{"formula": "α-MoO3", "sg": "Pnma", "xc": "PBE", "remark": "it relaxed far from the starting structure; the highest polar mode's", "Γ-point TO mode frequency [1/cm]": 1024}
{"formula": "CsOs₂O₆", "sg": "Fd3̄m", "xc": "r²SCAN+D4", "Os spin moment [μB]": 0.65}
{"formula": "La4Cu6MnS10", "sg": "P-1", "case": "on the r2SCAN structure", "xc": "r²SCAN0", "calculated minimum vertical gap between the valence and conduction bands [eV]": 3.41}
{"formula": "Tl₄PbTe₃", "sg": "I4/mcm", "experiment": "band gap 0.19 eV (tetragonal, single crystal, ellipsometry / UV-vis diffuse reflectance)", "xc": "r²SCANh", "calculated minimum vertical gap between the valence and conduction bands [eV]": 0.75}
{"formula": "BiVO₂(SeO₃)₂", "sg": "P2₁/c", "xc": "optB86b-vdW", "unit-cell edge length a [Å]": 6.798, "lattice parameter b [Å]": 7.164, "c-axis length [Å]": 27.148, "β [deg]": 90.41}
{"formula": "chalcopyrite CuAlSe₂", "experiment": "volume 21.54 Å³/atom (diffraction)", "xc": "PBE", "atomic volume [A^3/atom]": 22.2}
{"formula": "vacancy-ordered double perovskite Cs2SnBr6", "sg": "Fm-3m", "xc": "PBEsol", "atomic volume [A^3/atom]": 35.1}
{"formula": "6H-Ba₃ZnSb₂O₉", "xc": "r²SCAN+rVV10", "heat of formation [eV atom⁻¹]": -2.40}
{"formula": "Ni₃Si", "sg": "Pm3̄m", "xc": "revPBE+D3", "C33 [GPa]": 358, "C44 [GPa]": 164, "C66 [GPa]": 164}
{"formula": "PtAs₂", "sg": "Pa3̄", "experiment": "Debye temperature 325 K (approximate)", "xc": "revPBE+D3", "v_L [km s⁻¹]": 5.12, "v_T [km s⁻¹]": 2.94, "Θ_D [K]": 371}
{"formula": "Li₂GeO₃", "sg": "Cmc2₁", "case": "structure from r2SCAN relaxation", "experiment": "refractive index 1.73 (orthorhombic, at 589 nm, single value)", "xc": "r²SCAN with independent particles and r²SCAN's gap, at 589 nm", "RI": 1.76, "refractive index anisotropy (Δn)": 0.0320}
{"formula": "AgIO₃", "sg": "Pca2₁", "experiment": "band gap 3.4 eV (approximate value)", "xc": "r²SCAN0", "calculated minimum vertical gap between the valence and conduction bands [eV]": 5.17}
{"formula": "rutile FeF2", "sg": "P42/mnm", "experiment": "C33 184 GPa (1.5 K)", "xc": "r2SCAN", "C33 [GPa]": 183, "C44 [GPa]": 36.2, "C66 [GPa]": 81.4}
{"formula": "Ba3InS4Cl", "sg": "I4/mcm", "xc": "vdW-DF-cx", "heat of formation [eV atom⁻¹]": -1.93}
{"formula": "RbSn2Br5", "sg": "I4/mcm", "experiment": "a = 8.433, c = 14.735 Å (tetragonal, (NH4)Pb2Br5 type, 295 K, neutron powder diffraction)", "xc": "rev-vdW-DF2", "unit-cell edge length a [Å]": 8.358, "c-axis length [Å]": 14.536}
{"formula": "EuCdGeSe₄", "sg": "Ama2", "experiment": "a = 10.752, b = 10.627, c = 6.674 Å (293 K, X-ray diffraction, on the paper's own axes)", "xc": "vdW-DF3-opt2", "unit-cell edge length a [Å]": 10.624, "lattice parameter b [Å]": 10.458, "c-axis length [Å]": 6.702}